First-principles data

crystal  space group  functional  result  experiment
Ga2 Ge1 Mg1 N4  I-42m  DFT-PBEsol  calculated band gap 2.1 eV  -
defect chalcopyrite CdAl2S4  -  DFT-PBEsol  mean atomic volume 22 Å³ per atom  volume 22.82 Å³/atom (diffraction)